compound; symmetry; method; average volume per atom [Å^3/atom]; lab value
chalcopyrite CuGaSe2; I-42d; PET-OMAD-S+D3(BJ) (machine-learned potential); 20.8; volume 21.76 Å³/atom (293 K, diffraction)
tetragonal Sr2CaZr2O7; I4mm; SevenNet-0 (machine-learned potential); 15.2; -
rhombohedral Cu3InAlO6; R3m; PBEsol; 11.2; -
hexagonal Au2AgPd; P-6m2; SevenNet-l3i5 (machine-learned potential); 17.4; -